Calculated properties

Calculations on Cs2CdSnTe4 in I-42m with r²SCAN+rVV10 yield a compression modulus of 19 GPa.

Calculations on AuBe in P213 with r2SCAN meta-GGA yield a compression modulus of 160 GPa.

With r2SCAN meta-GGA, we obtain for C14 ScFe2 a compression modulus of 111 GPa.

With r²SCAN+U, we obtain for Ni2Mn3O8 in C2/m a compression modulus of 157 GPa.

Calculations on ScRhTe in F-43m with r²SCAN+rVV10 yield a compression modulus of 125 GPa.

With r2SCAN meta-GGA, we obtain for Fe13Pt3 in Pm-3m a compression modulus of 194 GPa.

Calculations on Mn2V3O8 in C2/m with r²SCAN+U yield a compression modulus of 149 GPa.

Calculations on ZrFe3 in P63/mmc with r2SCAN meta-GGA yield a compression modulus of 148 GPa.

Calculations on Ti3CN2 in P-3m1 with r2SCAN meta-GGA yield a compression modulus of 285 GPa.

With r2SCAN meta-GGA, we obtain for Na4(O2)3 in R3c a compression modulus of 48 GPa.

Calculations on MnP-type NiSi with r2SCAN meta-GGA yield a compression modulus of 181 GPa. Experimentally, NiSi (Pnma) has a bulk modulus of 165 GPa (powder, 300 K, synchrotron X-ray diffraction in a diamond anvil cell).

With DFT (PBEsol), we obtain for ε-TiO a compression modulus of 238 GPa.

Calculations on ordered In0.2Al0.8Sb in I-4 with r²SCAN+rVV10 yield a compression modulus of 55 GPa.

With r2SCAN meta-GGA, we obtain for Sr2FePdO6 in R-3 a compression modulus of 164 GPa.

With r²SCAN+rVV10, we obtain for V3Se2 in I4/mmm a compression modulus of 59 GPa.

Calculations on LaNiIO6 in P312 with r2SCAN meta-GGA yield a compression modulus of 135 GPa.

Calculations on La2MoO5 in P4/m with r²SCAN+U yield a compression modulus of 130 GPa.

Calculations on Al2Si2O7 in C2/c with r2SCAN meta-GGA yield a compression modulus of 146 GPa.

With r2SCAN meta-GGA, we obtain for LaAg2GaGe in P4/nmm a compression modulus of 85 GPa.

With r2SCAN meta-GGA, we obtain for FePd12Sn3 in P4/mmm a compression modulus of 171 GPa.

Calculations on CdAlSbS in R3m with r²SCAN+rVV10 yield a compression modulus of 57 GPa.

With r²SCAN+rVV10, we obtain for Cs2HgSiTe4 in I-42m a compression modulus of 20 GPa.

With r²SCAN+rVV10, we obtain for InAl2As3 in Cc a compression modulus of 71 GPa.

Calculations on YFe8Al4 in I4/mmm with r2SCAN meta-GGA yield a compression modulus of 121 GPa.